First-principles data

Zr2CN (R-3m) (-1% biaxial strain in the (0001) plane) was studied in LAK, where its electronic density of states near the Fermi level (within about 0.2 eV) equals 0.233 states/eV per atom and its avg. Fermi velocity v$_F$ equals 8.757 10⁵ m/s.
Within GGA-PBEsol, InGaAsSb (R3m) (+2% uniaxial strain along [0001]) is found to have an electronic density of states near the Fermi level (within about 0.2 eV) of 0.131 states/eV per atom, a strain energy E$_s$ of 2.935 meV per atom and an axial stress under uniaxial loading (tensile positive) of 1.649 GPa.
Ni4Ag3In3 (P2/m) (+2.25% biaxial strain in the (100) plane) was studied in LAK, where its electronic density of states near the Fermi level (within about 0.2 eV) equals 0.603 states/eV per atom.
GaRu (Pm$\bar{3}$m, cubic) (cell parameters taken from CoGa) was studied in GGA-PBEsol, where its electronic density of states near the Fermi level (within about 0.2 eV) equals 0.719 states/eV per atom and its avg. Fermi velocity v$_F$ equals 5.648 10⁵ m/s.
Within GGA-PBE, CaS$_3$Sn (P4mm, tetragonal) is found to have an electronic density of states near the Fermi level (within about 0.2 eV) of 0.166 states/eV per atom.
Within GGA-PBE, FNiPSn (P4/mmm, tetragonal) is found to have an electronic density of states near the Fermi level (within about 0.2 eV) of 1.068 states/eV per atom, an avg. Fermi velocity v$_F$ of 2.319 10⁵ m/s, an electron spin polarization in an energy window around E$_F$ of -79.55 % and a largest local magnetic moment (spin contribution) of 0.715 μB.
Ag$_3$Zn$_2$ (R$\bar{3}$m, rhombohedral) was studied in r²SCAN (remark: doubtful), where its electronic density of states near the Fermi level (within about 0.2 eV) equals 0.249 states/eV per atom.
Within r²SCAN, SbO (Pm-3m) is found to have an electronic density of states near the Fermi level (within about 0.2 eV) of 0.215 states/eV per atom.
As$_2$Cr$_2$Sr (I4/mmm, tetragonal) (+3.6% [001] uniaxial strain, lateral dimensions fixed) was studied in BLYP, where its electronic density of states near the Fermi level (within about 0.2 eV) equals 0.692 states/eV per atom and its largest local magnetic moment (spin contribution) equals 2.521 μB. Experiment gives As2Cr2Sr (I4/mmm) an ordered moment of 1.9 μB (for Cr, give or take 0.1, at 12 K, by neutron diffraction, on a polycrystal).
CoFeNi$_2$ (Pmm2, orthorhombic) (-3% isotropic strain within the (001) plane) was studied in r²SCAN, where its electronic density of states near the Fermi level (within about 0.2 eV) equals 0.579 states/eV per atom, its electron spin polarization in an energy window around E$_F$ equals -51.03 % and its largest local magnetic moment (spin contribution) equals 2.980 μB.
Within WC, NiAs-type cobalt arsenide is found to have an electronic density of states near the Fermi level (within about 0.2 eV) of 0.621 states/eV per atom and an avg. Fermi velocity v$_F$ of 4.900 10⁵ m/s.
ZrMoN2 (R-3m) (at 20 GPa) was studied in GGA-PBE, where its electronic density of states near the Fermi level (within about 0.2 eV) equals 0.492 states/eV per atom and its avg. Fermi velocity v$_F$ equals 5.168 10⁵ m/s.
Within GGA-PBEsol, CuAu-type BiNa is found to have an electronic density of states near the Fermi level (within about 0.2 eV) of 0.353 states/eV per atom, an avg. Fermi velocity v$_F$ of 11.15 10⁵ m/s, a direction-averaged ω$_p$ of 7.271 eV, an ω$_p$ (basal plane) of 8.607 eV, an unscreened plasma frequency along c of 3.235 eV and a direction-averaged ρλ of 12.64 10⁻¹⁶ Ω m².
Within r²SCAN, Nb$_3$Ru$_4$Ti (P4/mmm, tetragonal) (-3.6% isotropic strain within the (001) plane) is found to have an electronic density of states near the Fermi level (within about 0.2 eV) of 0.935 states/eV per atom.
HfPdSe4 (P2/m) (+3% biaxial strain in the (100) plane) was studied in r²SCAN (remark: doubtful), where its electronic density of states near the Fermi level (within about 0.2 eV) equals 0.187 states/eV per atom.
aluminum diboride (AlB$_2$) (P6/mmm, hexagonal) (+2.25% isotropic strain within the (10$\bar{1}$0) plane) was studied in GGA-PBE (remark: doubtful), where its electronic density of states near the Fermi level (within about 0.2 eV) equals 0.130 states/eV per atom.